First-principles data

CsCl-type CsBr by revTPSS -> cell volume per atom 40.6 Å³ per atom
Pb2V2O5(SeO3)2 (space group P-1) by vdW-DF2 -> cell volume per atom 15.4 Å³ per atom [expt.: volume = 14.04 Å³/atom (293 K, diffraction)]
InTe (space group Fm-3m) by revPBE -> cell volume per atom 32.0 Å³ per atom [expt.: volume = 29.22 Å³/atom (diffraction)]
intermetallic YbCd$_6$ (space group No. 197) by hybrid DFT (HSE06) -> heat of formation -0.20 eV/atom
Mg$_3$SrSiN$_4$ (space group No. 88), single point on the r2SCAN geometry by LC-ωPBE -> calculated band gap 9.06 eV [expt.: band gap = 3.9 eV (approximate)]
NiPS3 (space group C2/m) by revTPSS (remark: it relaxed far from the starting structure) -> Ni spin magnetic moment m$_s$ 1.26 μB [expt.: ordered moment = 1.05 μB (monoclinic layered honeycomb, for Ni, quoted from earlier experiment)]
skutterudite Fe$_4$CeP$_{12}$ by PBE+U -> magnetic moment 0.00 μB/atom
cubic CoO (space group No. 225) by PBE0 (remark: in its own antiferromagnetic order) -> magnetic moment 0.00 μB/atom
monoclinic VAg$_3$O$_4$ by PBE+U -> cell parameter a 10.504 Å, lattice parameter b 5.132 Å, lattice constant c 10.206 Å, β angle 116.43 degrees [expt.: a = 10.176, b = 4.978, c = 10.214 Å (single crystal, 100 K, single-crystal X-ray diffraction, on the paper's own axes)]
rock-salt AgBr (space group Fm-3m) by rVV10 -> elastic constant C$_{33}$ 68.5 GPa, elastic constant C$_{44}$ 7.0 GPa, elastic constant C$_{66}$ 7.0 GPa [expt.: C44 = 7.24 GPa (NaCl type, single crystal, 300 K)]
NaCl-type CsF by HSEsol -> bulk elastic modulus 26 GPa [expt.: bulk modulus = 25 GPa]
sigma-AlTa$_2$ (space group No. 136) by revPBE -> heat of formation -0.25 eV/atom [expt.: formation enthalpy = -34.2 kJ/mol (298 K, Knudsen effusion mass spectrometry)]
T′-Nd₂CuO₄ (space group I4/mmm) by revPBE -> heat of formation -2.39 eV/atom
ZrGeO$_4$ (space group No. 88) by r2SCAN+D3 -> G (polycrystalline average) 99.6 GPa, Young's modulus (isotropic average) 261 GPa, Poisson's ratio of a randomly oriented polycrystal 0.313, elastic constant C$_{11}$ 427 GPa, elastic constant C$_{12}$ 182 GPa, elastic constant C$_{13}$ 142 GPa
rock-salt SrTe (space group No. 225) by DFT-PBEsol -> heat of formation -1.74 eV/atom
hcp Dy (space group No. 194) by vdW-DF3-opt2 -> G (polycrystalline average) 25.7 GPa, Young's modulus (isotropic average) 64.4 GPa, Poisson's ratio of a randomly oriented polycrystal 0.251, elastic constant C$_{11}$ 74.6 GPa, elastic constant C$_{12}$ 22.6 GPa, elastic constant C$_{13}$ 26.5 GPa [expt.: shear modulus = 24.7 GPa (CRC handbook value), Young's modulus = 61.4 GPa (hcp, 298 K), Poisson's ratio = 0.247 (hcp, 300 K), C11 = 73 GPa (α, hcp, 300 K), C12 = 26.2 GPa (hcp, single crystal, 298 K), C13 = 22.33 GPa (α, hcp, single crystal, 298 K, adiabatic)]
europium sulfide (Eu$_3$S$_4$) (space group No. 220), single point on the r2SCAN geometry by HISS -> calculated band gap 0.00 eV [expt.: optical gap = 1.7 eV (Th3P4 type, optical absorption edge)]
triclinic TlSbS$_2$ by hybrid DFT (HSE06) -> calculated minimum direct energy gap 2.24 eV [expt.: smallest direct gap = 1.69 eV (300 K, reflectivity)]
AlB2-type VB2 (space group P6/mmm) by revPBE -> magnetic moment 0.00 μB/atom
Mo3Sb7 (space group Im-3m) by DFT (r2SCAN) -> longitudinal sound velocity 4.73 km s⁻¹, S-wave velocity V$_S$ 2.57 km s⁻¹, Debye temperature θ$_D$ 303 K [expt.: Debye temperature = 283 K (polycrystal, calorimetric, relaxation calorimetry)]
ferruccite (NaBF$_4$) by r2SCAN+D3 -> heat of formation -3.19 eV/atom [expt.: formation enthalpy = -1844.7 kJ/mol (298 K)]
TeCl$_4$ (space group No. 15) by revPBE (remark: it relaxed far from the starting structure) -> calculated band gap 3.26 eV
chromium gallium carbide (Cr$_2$GaC) (space group No. 194) by OFR2 -> heat of formation -0.16 eV/atom
B4C (space group Cm) by vdW-DF-cx -> cell parameter a 8.781 Å, lattice parameter b 5.606 Å, lattice constant c 5.052 Å, β angle 118.76 degrees